Simulation summary

Mg6Rh2Pt (P-3m1), (0001)-plane biaxial strain: -1% by r²SCAN → lattice parameter a 4.461 Å, cell length c 8.548 Å, volumetric mass density 6.162 g/cc, average nearest-neighbour interatomic distance 2.654 Å, shortest Pt–neighbor distance in the first coordination shell 2.561 Å, d_max from Pt to its first coordination shell 2.696 Å
TiAlO3 (R-3), (0001)-plane biaxial strain: +1% by r²SCAN → lattice parameter a 4.946 Å, cell length c 13.67 Å, volumetric mass density 4.225 g/cc, average nearest-neighbour interatomic distance 1.895 Å, shortest Al–neighbor distance in the first coordination shell 1.863 Å, d_max from Al to its first coordination shell 1.986 Å
Ni6InSb (P4/mmm) by r²SCAN → lattice parameter a 3.690 Å, cell length c 7.377 Å, volumetric mass density 9.735 g/cc, average nearest-neighbour interatomic distance 2.593 Å
La2Co4InGa3 (P-4m2) by r²SCAN → lattice parameter a 4.206 Å, cell length c 10.01 Å, volumetric mass density 7.852 g/cc, average nearest-neighbour interatomic distance 2.578 Å, shortest La–neighbor distance in the first coordination shell 3.133 Å, d_max from La to its first coordination shell 3.457 Å
V3PtB4 (Pmmm), (001)-plane biaxial strain: +3% by r²SCAN → lattice parameter a 3.065 Å, b-axis length 3.202 Å, cell length c 7.956 Å, volumetric mass density 8.319 g/cc, average nearest-neighbour interatomic distance 1.999 Å, shortest Pt–neighbor distance in the first coordination shell 2.222 Å
SiTe (Cmc21), +0.75% uniaxial strain along [001] by r2SCAN+rVV10 → lattice parameter a 3.842 Å, cell length c 4.096 Å, volumetric mass density 4.472 g/cc, average nearest-neighbour interatomic distance 2.458 Å, shortest Te–neighbor distance in the first coordination shell 2.540 Å, d_max from Te to its first coordination shell 2.540 Å
cinnabar-type mercury selenide, at a pressure of 2 GPa by r2SCAN+D3(BJ) → lattice parameter a 4.208 Å, cell length c 9.706 Å, volumetric mass density 9.358 g/cc, average nearest-neighbour interatomic distance 2.538 Å, shortest Hg–neighbor distance in the first coordination shell 2.538 Å, d_max from Hg to its first coordination shell 2.538 Å [expt.: HgSe (zincblende, F-43m) at ambient pressure: density 8.27 g/cm³]
Al3In3P2N3Sb (Pmm2) by r²SCAN → lattice parameter a 3.922 Å, b-axis length 10.39 Å, cell length c 5.400 Å, volumetric mass density 4.916 g/cc, average nearest-neighbour interatomic distance 2.149 Å, shortest Sb–neighbor distance in the first coordination shell 2.567 Å
In2AuSb (Amm2) by GGA-PBEsol → lattice parameter a 4.356 Å, b-axis length 5.677 Å, cell length c 8.289 Å, volumetric mass density 8.884 g/cc, average nearest-neighbour interatomic distance 2.768 Å
SnGe5 (Cm), at a pressure of 1 GPa by r²SCAN → lattice parameter a 15.25 Å, b-axis length 4.081 Å, cell length c 9.770 Å, volumetric mass density 5.473 g/cc, average nearest-neighbour interatomic distance 2.476 Å, shortest Ge–neighbor distance in the first coordination shell 2.423 Å
oxide argyrodite Li6PO5Br by HSE → lattice parameter a 8.275 Å, volumetric mass density 2.726 g/cc, average nearest-neighbour interatomic distance 1.855 Å, shortest Li–neighbor distance in the first coordination shell 1.927 Å, d_max from Li to its first coordination shell 1.962 Å [expt.: a = 8.297 Å (X-ray diffraction)]
InAlSe2 (I-42d) by HSE → lattice parameter a 7.227 Å, cell length c 8.624 Å, volumetric mass density 4.420 g/cc, average nearest-neighbour interatomic distance 2.607 Å, shortest Al–neighbor distance in the first coordination shell 2.395 Å, d_max from Al to its first coordination shell 2.395 Å
RbKNaSb (P63mc) by r²SCAN → lattice parameter a 5.668 Å, cell length c 11.40 Å, volumetric mass density 2.821 g/cc, average nearest-neighbour interatomic distance 3.496 Å
SrPtPb (P213) by r²SCAN → lattice parameter a 7.120 Å, volumetric mass density 9.016 g/cc, average nearest-neighbour interatomic distance 2.850 Å, minimum distance from Pb to any other atom 2.694 Å
Se (R-3), at 1.5 GPa by HSE06+D3 → lattice parameter a 11.07 Å, cell length c 4.395 Å, volumetric mass density 5.061 g/cc, average nearest-neighbour interatomic distance 2.347 Å [expt.: Se (rhombohedral Se6 (cyclohexaselenium), R-3) at ambient pressure: density 4.71 g/cm³ (293 K, X-ray density, X-ray diffraction); Se (rhombohedral, R-3) at ambient pressure: a = 11.36, c = 4.43 Å]
Cs4Ag2AsSb (Amm2) by HSE → lattice parameter a 6.767 Å, b-axis length 11.46 Å, cell length c 8.361 Å, volumetric mass density 4.836 g/cc, average nearest-neighbour interatomic distance 3.195 Å